compound & space group & case & method & calculated smallest direct gap [eV] & lab value \\
\hline
K2ClBr & R-3m, no. 166 & +1.5% [11-20] uniaxial strain & HSE06@PBE & 5.594 & - \\
ThO2 & Fm-3m & +1.8% shear strain between [001] and [110] & HSEsol & 6.151 & unstrained ThO2 (Fm-3m): band gap = 5.75 eV \\
MgTi2P2O10 & P2_1/c, no. 14 & - & DFT (PBE) & 3.303 & band gap = 3.37 eV (powder, diffuse reflectance) \\
BeZnSe2 & P3m1, no. 156 & shear strain of +3% between the [1-100] and [0001] directions & HSE06@PBE & 3.326 & - \\
Li2TaNbO6 & C2, no. 5 & ε_biax = -0.75% in the (001) plane & DFT (PBE) & 3.906 & - \\
BaBiO2Cl & Cmcm, no. 63 & ε_biax = +1% in the (001) plane & PBE+D4 & 3.402 & unstrained BaBiO2Cl (Cmcm): band gap = 3.71 eV (powder, UV-vis diffuse reflectance) \\
GeSe (germanium selenide) & - & free-standing 2D crystal & HSE06@PBE & 1.254 & - \\
Ga4TeSeS2 & - & free-standing 2D crystal, both in-plane lattice constants changed by +1% & PBE0@PBE & 2.863 & - \\
K2SnCl6 & Fm-3m & - & PW91 & 2.454 & - \\
wurtzite gallium phosphide & - & -1.5% equibiaxial strain in (0001), other strain components zero & HSE06@PBE & 2.275 & GaP (P63mc): band gap = 2.19 eV (nanostructure, film, 10 K, photoluminescence excitation) \\
NaNbS2 & P6_3/mmc, no. 194 & - & HSE06@PBE & 1.827 & - \\
CrFeO3 & R32 & +1.5% biaxial strain in the (11-20) plane & DFT (PBE) & 0.507 & unstrained CrFeO3 (alloy, R-3c): band gap = 1.67 eV (diffuse reflectance at room temperature) \\
Mg2ZnO3 & P-3m1 & +3% uniaxial strain along [0001] & DFT (PBE) & 2.755 & - \\
Ge2SbAsSe5 & P3m1, no. 156 & - & rev-vdW-DF2 & 0.185 & - \\
ZrGeO4 (zirconium germanate) & Pmn2_1, no. 31 & - & WC & 1.934 & - \\
In2Ga2Se3Te & - & sheet, +0.75% biaxial strain in its plane & WC & 1.199 & - \\